Calculated properties

MACE-MPA-0 (machine-learned potential) predicts that SrIn2Ag3 (P6/mmm) (remark: without LO-TO splitting) has a maximum zone-center phonon frequency (no LO-TO splitting) of 148 cm⁻¹. r2SCAN+D3(BJ)-ATM gives CdF6RbSb (P312) (remark: doubtful) an orientationally averaged effective hole mass (harmonic average) of 5.694 m₀. PBEsol predicts that Pt3Si2 (R-3m) has an incompressibility of 193 GPa. PBEsol gives GdScO2 (R-3m) (at 8 GPa) an a-axis length of 3.506 angstrom, a unit cell dimension c of 17.99 angstrom, a theoretical density of 6.093 g/cc, a nearest-neighbor distance averaged over all atoms of 2.041 angstrom, a shortest Gd–X distance (X in the first shell) of 2.273 angstrom and a longest Gd–neighbour distance in the first coordination sphere of 2.273 angstrom. PET-OMAD-S (machine-learned potential) predicts that BaSrAg2Zn2 (P-3m1) has a C44 of 16.24 GPa, an isotropic Poisson ratio (VRH) of 0.303, a polycrystalline longitudinal sound velocity of 3.199 km/s, a transverse sound velocity vt of the polycrystalline aggregate of 1.699 km/s and a Debye temperature ΘD from the average sound velocity of 190.0 K. GFN1-xTB (tight binding) predicts that α-Sn (Fd-3m) (+1% biaxial strain in the (110) plane, other dimensions held) has a frequency of the lowest Γ-point optical mode (negative values denote imaginary frequencies) of 208.3 cm⁻¹. HSE12s predicts that Al2AsP (P-4m2) has a calculated minimum direct energy gap of 2.112 eV. mTASK predicts that Cd4MgSe5 (R3m) has a calculated bandgap energy of 2.47 eV. PBEsol gives Bi2InP2Tl3 (C2) an electronic DOS in a window of about ±0.4 eV centered on the Fermi energy of 0.161 states/eV per atom, a maximum phonon frequency at Γ (simulation cell) of 288.5 cm⁻¹ and a mixing enthalpy with respect to I-42d In2PBi and I-42d Tl2PBi of 2.315 meV per atom. HSE06 predicts that Pb2S3SeSn2 (R3m) has an average volume per atom of 26.4 Å^3/atom. r²SCAN gives Cd2SSe (I41/amd) ((001) biaxial strain, ε = -1.5%) an out-of-plane strain normal to (001) of 1.239 %. r2SCAN+SOC gives Al2In2P3Sb (R3m) ((11-20) biaxial strain, ε = +1%) an average volume per atom of 25.5 Å^3/atom. HSE12s gives CaMg (Cmmm) a calculated bandgap energy of 0.00 eV. MS-PBEl gives Cu2GaLaTi (I-4m2) an E_form of -0.28 eV per atom. PBEsol gives Cu2O4SnZn (C2/m) (remark: without LO-TO splitting) a maximum zone-center phonon frequency (no LO-TO splitting) of 665 cm⁻¹. HISS gives LaNiSr2 (P4mm) (with the lattice vectors of Ca2LaNi) a calculated bandgap energy of 0.00 eV. PBEsol predicts that geikielite (MgTiO3) (R-3) (+3% biaxial strain in the (11-20) plane, other dimensions held) has a frequency of the lowest Γ-point optical mode (negative values denote imaginary frequencies) of 197.4 cm⁻¹, an ε∞ (isotropic average) of 4.730 and a long-wavelength index of refraction (isotropic average) of 2.175. When unstrained MgTiO3 (geikielite (hexagonal), R-3) is measured, the refractive index is 2.19 (mean index). HISS+SOC gives LaLiSSe2Sr (Cmcm) an average volume per atom of 25.9 Å^3/atom. rev-vdW-DF2 gives CdHg2SnTe4 (I-4) an average volume per atom of 39.5 Å^3/atom. PBEsol predicts that LaPdSb (F-43m) has an orientationally averaged effective hole mass (harmonic average) of 0.187 m₀, a Voigt–Reuss–Hill shear modulus of 36.86 GPa, a Young's modulus (Voigt–Reuss–Hill average) of 96.99 GPa, a C11 of 153.4 GPa and a C12 of 54.86 GPa. vdW-DF gives VCuNi (P-6m2) (on the lattice of VPtNi) (remark: doubtful) a max. atomic spin moment ms of 0.001 μ_B. PET-OMAD-S (machine-learned potential) predicts that BiCaTe3 (C2/m) (remark: doubtful: it relaxed to a cell whose proportions differ from the given one's by over 8%) has an E_form of -0.60 eV per atom. HSEsol predicts that zircon O4ScV has a calculated minimum direct energy gap of 4.063 eV. Experimentally, it has an optical gap of 3.49 eV (77 K, lowest band of the luminescence excitation spectrum). SCAN+rVV10 gives Mg4O5Zn (I4/mmm) (biaxially strained by +2.4% in the (001) plane, cell otherwise fixed) a calculated minimum direct energy gap of 4.045 eV.